DFT results

monoclinic Al₃PAsSb in Cm was studied in r²SCAN (remark: without LO-TO splitting), where its highest zone-center phonon frequency equals 416 cm-1.
Within AM05, cubic CrRu₂Ga in Fm-3m (remark: without LO-TO splitting) is found to have a highest zone-center phonon frequency of 243 cm-1.
hexagonal MgWN₂ in P6₃mc was studied in PET-OMat-S (machine-learned potential) (remark: without LO-TO splitting), where its highest zone-center phonon frequency equals 831 cm-1.
tetragonal Mn₃FeAl₄ in P4/mmm (ε_biax = -1.5% in the (110) plane) was studied in GGA-PBEsol (remark: without LO-TO splitting), where its highest zone-center phonon frequency equals 379 cm-1.
Within r²SCAN, K2AgOBr in P4/mmm (remark: without LO-TO splitting) is found to have a highest zone-center phonon frequency of 606 cm-1.
Within GGA-PBEsol, tetragonal TaNbRh₄Al₆ in I4/mmm (remark: without LO-TO splitting) is found to have a highest zone-center phonon frequency of 399 cm-1.
monoclinic Sr₂PdPtBi₂ in Pc was studied in r²SCAN (remark: without LO-TO splitting), where its highest zone-center phonon frequency equals 171 cm-1.
YAgAu2 in P4/mmm was studied in PET-OMAD-S (machine-learned potential) (remark: without LO-TO splitting), where its highest zone-center phonon frequency equals 154 cm-1.
Within GGA-PBEsol, Nowotny–Juza LiZnP (remark: without LO-TO splitting) is found to have a highest zone-center phonon frequency of 379 cm-1. When LiZnP (F-43m) is measured, the highest zone-centre phonon is 363 cm⁻¹ (Raman scattering).
Within SevenNet-0 (machine-learned potential), cubic Pd₃In in Pm-3m (uniaxial strain ∥ [110]: +1.6%, transverse dimensions constant) (remark: without LO-TO splitting) is found to have a highest zone-center phonon frequency of 161 cm-1.
Within r²SCAN, Ga3AlN2P2 in Cm (remark: without LO-TO splitting) is found to have a highest zone-center phonon frequency of 571 cm-1.
tetragonal MgSc₂Ni in P4/mmm was studied in MACE-MPA-0 (machine-learned potential) (remark: without LO-TO splitting), where its highest zone-center phonon frequency equals 222 cm-1.
rhombohedral In₃GaSe₄ in R3m ([11-20] axis strained uniaxially by -0.8%) was studied in rVV10 (remark: without LO-TO splitting), where its highest zone-center phonon frequency equals 242 cm-1.
tetragonal Au₂NiIn in I-4m2 was studied in GGA-PBEsol (remark: without LO-TO splitting), where its highest zone-center phonon frequency equals 168 cm-1.
Within GGA-PBEsol, tetragonal TaRu₂Al₃ in P4mm (remark: without LO-TO splitting) is found to have a highest zone-center phonon frequency of 423 cm-1.
monoclinic Cd₂Hg₂ZnSe₅ in Cm (+1.5% equibiaxial strain in (001), other strain components zero) was studied in PET-OMAD-S (machine-learned potential) (remark: without LO-TO splitting), where its highest zone-center phonon frequency equals 197 cm-1.
trigonal Co₂In₃ in P-3m1 was studied in r²SCAN (remark: without LO-TO splitting), where its highest zone-center phonon frequency equals 218 cm-1.
pyrite-type SiN₂ ([110] axis strained uniaxially by +1%) was studied in GGA-PBEsol (remark: without LO-TO splitting), where its highest zone-center phonon frequency equals 1019 cm-1.
Within PET-OMAD-S (machine-learned potential), cubic CuSnBi in F-43m (P = 4.5 GPa) (remark: without LO-TO splitting) is found to have a highest zone-center phonon frequency of 129 cm-1.
tetragonal RbCsCaH₄ in I4mm was studied in PET-MAD-S 1.6 (machine-learned potential) (remark: without LO-TO splitting), where its highest zone-center phonon frequency equals 1098 cm-1.
Within MEAM (force field), B19 VPt (remark: without LO-TO splitting) is found to have a highest zone-center phonon frequency of 334 cm-1.
Cd2Zn3SSe4 in R3m (-4.5% biaxial strain in the (11-20) plane, other dimensions held) was studied in GGA-PBEsol (remark: without LO-TO splitting), where its highest zone-center phonon frequency equals 355 cm-1.
Within GGA-PBEsol, cubic ZrAuPdAl in F-43m (remark: without LO-TO splitting) is found to have a highest zone-center phonon frequency of 223 cm-1.
tetragonal HfPd₅Zn in P4/mmm was studied in PET-OMat-S (machine-learned potential) (remark: without LO-TO splitting), where its highest zone-center phonon frequency equals 226 cm-1.